[GGA-PBEsol] In2AsSb in Cm, monoclinic: DOS within ~0.2 eV of EF = 0.415 states/eV per atom
[r²SCAN+D4] Bi2O2Te (bismuth oxytelluride) in I4/mmm, tetragonal, at the lattice parameters of Bi2O2Se: calculated band gap = 0.35 eV
[PBE+D3(BJ)] H2O (water) in P42nm, tetragonal: energy difference ΔE with respect to the C2221 phase = 11.00 meV/atom
[WC] TaVNb2S8, sheet, +1.2% biaxial strain in its plane: magnetic moment per atom = 0.14 μB per atom
[optB88-vdW] TiS2 (titanium disulfide) in P-3m1, trigonal: bulk modulus = 45 GPa [experiment: bulk modulus = 45.9 GPa]
[GGA-PBEsol] MgMnOSe in Pm, monoclinic, biaxially strained by +2% in the (010) plane, cell otherwise fixed: max. atomic spin moment ms = 4.086 μ_B
[GGA-PBEsol] MoNbTi2O8 in C2/m, monoclinic, under 2 GPa: maximum distance from Mo to its first-shell neighbors = 2.024 angstrom, relative volume variation = -0.842 %
[LDA] Al2AsSb in P-4m2, tetragonal: bulk modulus = 64 GPa
[HSE06@PBE] In2SeS, ultrathin sheet (remark: doubtful): electron affinity = 4.37 eV
[SCAN] TiBiSc2O6 in R32, rhombohedral (remark: doubtful: it includes the strain energy of another functional's geometry): E_f = -2.84 eV atom⁻¹
[GGA-PBEsol] NiMn in P4/mmm, tetragonal, -0.75% uniaxial deformation along [001]: calculated band gap = 0.00 eV [experiment: unstrained NiMn (L1_0, P4/mmm): band gap = 0 eV (a metal, no gap)]
[GGA-PBE] TiMo2Si2C5 in R3m, rhombohedral, +1.5% uniaxial deformation along [1-100]: volume = 12.0 Å³/atom
[LDA (VWN)] Fe4Co3Ni in Cmmm, +1.5% uniaxial strain along [010]: DOS within ~0.2 eV of EF = 1.119 states/eV per atom, spin polarization near EF = -71.40 %, max. atomic spin moment ms = 2.714 μ_B
[GGA-PBEsol] skutterudite-type NiSb3: volume = 23.6 Å³/atom
[LDA] TiNbN2 in P-6m2, hexagonal, at the lattice parameters of TiMoN2: calculated band gap = 0.00 eV
[GGA-PBEsol] CdGaAlSe4 in I-4, tetragonal: volume = 25.3 Å³/atom
[r²SCAN] Na2ScMnF7 in Ima2: magnetic moment per atom = 0.00 μB per atom
[PET-OMat-S (machine-learned potential)] TaWMo2P4 in Amm2: lowest optical phonon frequency at Γ (imaginary shown as negative) = 114.1 cm^-1
[HSE] cubic perovskite PbSnO3 in Pm-3m, started as Pmmm: calculated band gap = 2.69 eV [experiment: PbSnO3 (Fd-3m): band gap = 2.8 eV (powder, UV-vis diffuse reflectance)]
[PBE+U] Pb2HfTiO6 in Pmm2, orthorhombic, biaxially strained by +1.6% in the (001) plane, cell otherwise fixed: electron effective mass = 0.33 m₀
[r²SCAN] In3GaN4 in Cm: volume = 14.5 Å³/atom
[HSE06@PBE] HfSi5N8 in I-4, tetragonal: calculated band gap = 4.78 eV
[PET-MAD-S 1.6 (machine-learned potential)] La5Si3 in I4/mcm, +3.6% shear strain between [100] and [001]: E_strain = 3.160 meV/atom, shear stress τ = 1.010 GPa
[revTPSS] V4GeSi7 in C2, monoclinic: DOS within ~0.4 eV of EF = 0.491 states/eV per atom